{"compound": "monoclinic La₂IrGe₂", "space_group": "C2/m, no. 12", "method": "DFT-r2SCAN", "B_0 [GPa]": 80}
{"compound": "monoclinic K₂Sn₂Se₅", "space_group": "C2/c, no. 15", "method": "DFT-r2SCAN", "ρ [g/cm^3]": 4.28, "energy above the lowest-energy combination of other phases [meV/atom]": -5, "cohesive energy (E_coh) [eV atom⁻¹]": 3.18}
{"compound": "trigonal LiCePd₂As₂", "space_group": "P3̄m1, no. 164", "method": "DFT-r2SCAN", "Wulff shape elongation": 1, "flatness of the Wulff construction": 1.45, "Wulff area ratio A_{hkl}/A_total for the dominant form [%]": 54, "average surface energy of the equilibrium crystal shape [J m-2]": 0.81, "E_form (5 nm NP) [eV atom⁻¹]": -0.860, "sphericity (Wulff construction)": 0.88}
{"compound": "monoclinic Li₃Cr₂VO₆", "space_group": "C2/m, no. 12", "method": "r2SCAN+U (on a learned potential's structures, which DFT didn't relax again where its forces were small, with any size correction from that potential's own relaxations)", "hydrogen interstitial migration energy along the most favorable pathway [eV]": 0.415}
{"compound": "rhombohedral Ag₂Ta₄O₁₁", "space_group": "R3̄c, no. 167", "method": "DFT-r2SCAN", "E_form [eV atom⁻¹]": -2.60}
{"compound": "orthorhombic cesium monoantimonide", "space_group": "P2₁2₁2₁, no. 19", "method": "r2SCAN+rVV10", "ρ [g/cm^3]": 4.57, "energy above the lowest-energy combination of other phases [meV/atom]": -36, "cohesive energy (E_coh) [eV atom⁻¹]": 2.41, "experimental value": "density 4.58 g/cm³ (X-ray)"}
{"compound": "HfGeTe3", "space_group": "Pnma", "method": "DFT-r2SCAN", "E_form [eV atom⁻¹]": -0.59}
{"compound": "rhombohedral Co₃Ga₂", "space_group": "R3̄m, no. 166", "method": "DFT-r2SCAN", "net magnetic moment μ [μB/atom]": 0.00}
{"compound": "hexagonal Ni₂Sn", "space_group": "P6₃/mmc, no. 194", "system": "Se in an interstitial position", "method": "DFT-r2SCAN", "remark": "for that concentration alone, with the framework broken", "binding energy of a single interstitial Se atom [eV]": -1.82}
{"compound": "orthorhombic NdMg₅Ni", "space_group": "Cmcm, no. 63", "method": "DFT-r2SCAN", "cell volume per atom [Å³ per atom]": 21.8, "experimental value": "volume 22.02 Å³/atom (293 K, diffraction)"}
{"compound": "orthorhombic ZnTi₆N₄", "space_group": "Cmcm, no. 63", "system": "P in an interstitial position", "method": "DFT-r2SCAN", "change in total magnetization of the cell upon insertion of one P atom [μ_B]": 0.00}
{"compound": "monoclinic Ta₁₁NiSi₂₄(112̄) surface", "space_group": "C2, no. 5", "system": "no spin", "method": "DFT-r2SCAN", "surface energy γ [J m-2]": 1.95}
{"compound": "monoclinic Rh₃Bi₂S₂", "space_group": "C2/m, no. 12", "method": "DFT-r2SCAN", "E_form [eV atom⁻¹]": -0.42}
{"compound": "orthorhombic Ra₂IrO₅", "space_group": "Pnma, no. 62", "method": "r2SCAN+rVV10", "net magnetic moment μ [μB/atom]": 0.00}
{"compound": "tetragonal AgCuCdSnSe₄", "space_group": "I4̄, no. 82", "method": "DFT-r2SCAN", "E_form [eV atom⁻¹]": -0.42}
{"compound": "HfS", "space_group": "Fm-3m", "system": "no spin", "method": "DFT-r2SCAN", "cell volume per atom [Å³ per atom]": 17.1}
{"compound": "rhombohedral Fe₃Ga₂", "space_group": "R3̄m, no. 166", "method": "DFT-r2SCAN", "net magnetic moment μ [μB/atom]": 1.31}
{"compound": "antiperovskite Y₃SnC(310) surface", "method": "DFT-r2SCAN", "surface energy γ [J m-2]": 1.34}
{"compound": "monoclinic Ca₂Ru₃O₈", "space_group": "C2/m, no. 12", "method": "DFT-r2SCAN", "net magnetic moment μ [μB/atom]": 0.00}
{"compound": "YAP (yttrium monoaluminate)", "method": "r2SCAN+rVV10", "energy separation to the next conduction band at the CBM [eV]": 0.21, "smallest separation ΔE_min to the next band for near-edge hole states [eV]": 0.00, "hole effective mass in the lightest direction [m_0]": 1.73, "hole effective mass in the heaviest direction [m_0]": 3.86, "splitting between the spin-up and spin-down valence band maxima [eV]": 0.00, "energy separation to the next band at the valence band maximum [eV]": 0.01}
{"compound": "Zn5Al7", "space_group": "P-3m1", "method": "r2SCAN, from the Fermi surface", "average plasma frequency ω_p [eV]": 8.71}
{"compound": "triclinic Cd₇Al₈SnSb₈Te₈(110) surface", "space_group": "P1, no. 1", "method": "DFT-r2SCAN", "surface energy γ [J m-2]": 0.44}
{"compound": "hexagonal La₅Ge₃(0001) surface", "space_group": "P6₃/mcm, no. 193", "method": "DFT-PBEsol", "WF [eV]": 2.34}
{"compound": "orthorhombic CaZn₂F₆", "space_group": "Pbcn, no. 60", "method": "DFT-r2SCAN", "net magnetic moment μ [μB/atom]": 0.00}
{"compound": "trigonal SrCa₅O₆(101̄4) surface", "space_group": "P3̄m1, no. 164", "method": "DFT-r2SCAN", "ionization potential [eV]": 4.11}
{"compound": "tetragonal SrTiN₂", "space_group": "P4/nmm, no. 129", "system": "element: N, hole: whole", "method": "r2SCAN, with a whole hole", "N K-edge energy at the first inflection point (full core hole) [eV]": 397.1, "energy of the first absorption maximum at the nitrogen K edge in the full-core-hole (FCH) approximation [eV]": 397.9, "X-ray absorption cross section at the first maximum of the nitrogen K edge in the full-core-hole approximation [Mb]": 1.464, "N K-edge XAS energy at maximum intensity, E_max (FCH) [eV]": 399.4}
{"compound": "orthorhombic dicobalt germanide", "space_group": "Pnma, no. 62", "method": "DFT-r2SCAN", "lowest energy change on exchanging the positions of two dissimilar atoms [eV]": 1.14}
{"compound": "ε-Fe₅Al₈", "method": "DFT-r2SCAN", "shear modulus G [GPa]": 55, "Young's modulus E [GPa]": 144}
{"compound": "hexagonal Mo₂Fe₃Si", "space_group": "P6₃/mmc, no. 194", "method": "DFT-r2SCAN", "ρ [g/cm^3]": 8.44, "energy above the lowest-energy combination of other phases [meV/atom]": 23, "cohesive energy (E_coh) [eV atom⁻¹]": 5.17, "Fermi-level density of states [per eV per atom]": 0.50}
{"compound": "hexagonal MgRh₆SiAs₃(112̄1) surface", "space_group": "P6̄m2, no. 187", "method": "DFT-r2SCAN", "surface energy γ [J m-2]": 1.53}
{"compound": "monoclinic Hf₂CuGe₂", "space_group": "C2/m, no. 12", "method": "DFT-r2SCAN", "cell volume per atom [Å³ per atom]": 16.7}
{"compound": "tetragonal Cd₂GeSe₄", "space_group": "I4̄2m, no. 121", "method": "DFT-HSE06", "cell volume per atom [Å³ per atom]": 29.0}